First-principles data

PaCa2Cs3S6 (C2/m)
functional: r2SCAN+rVV10 shifted to the HSE06 gap
direct-transition absorption onset at α = 1 × 10⁴ cm⁻¹: 3.55 eV
calculated absorption onset relative to the band gap: 0.07 eV
direct-transition absorption onset at α = 10 × 10⁴ cm⁻¹: 3.84 eV
direct absorption coefficient at 589 nm: 0.00 per μm
photovoltaic efficiency limit of a 0.5 μm film from direct optical transitions: 0.8 %

Cu7Ni5La (Imm2)
functional: r2SCAN
ρλ product along the least favorable axis: 16.2 ×10⁻¹⁶ Ω m²

MnZnCu2S4 (I-42m)
functional: r2SCAN
remark: metallic, and in good metals electrons carry most of the heat
K/G: 3.56
speed of longitudinal sound waves: 4.98 km/s
transverse elastic wave velocity vt: 2.25 km/s
average elastic wave velocity vm: 2.54 km/s
TD: 286 K
lower limit of lattice thermal conductivity: 0.75 W/(m K)

Ga4Pd3NiCa2 (P-4m2)
functional: r2SCAN
electric field gradient Vzz at Ca: 1.12 ×10²¹ V/m²
Ca quadrupolar asymmetry parameter ηQ: 0.17
absolute value of the nuclear quadrupole coupling constant of calcium: 1.10 MHz
Ca NQR frequency ν_NQR (highest line): 0.235 MHz
electric field gradient Vzz at Ni: -0.81 ×10²¹ V/m²
Ni quadrupolar asymmetry parameter ηQ: 0.00

beta-indium monoselenide
functional: HSE06
calculated electronic band gap: 1.20 eV
measured: band gap = 1.34 eV (single crystal, 17 K, optical absorption edge)

CrPbTeO6 (C2)
functional: r2SCAN
magnitude of the Cr spin magnetic moment with spin-orbit coupling: 1.65 Bohr magnetons

6H-perovskite Ru2LuBa3O9
functional: r2SCAN
total magnetic moment per atom: 0.00 μB per atom

La2Pd2Cu (Immm)
functional: r2SCAN
shear modulus G: 18.0 GPa
E-modulus: 50.3 GPa
Poisson's ratio ν: 0.40
density ρ: 8.26 g/cc
bulk modulus under hydrostatic loading: 82.0 GPa
universal anisotropy: 1.9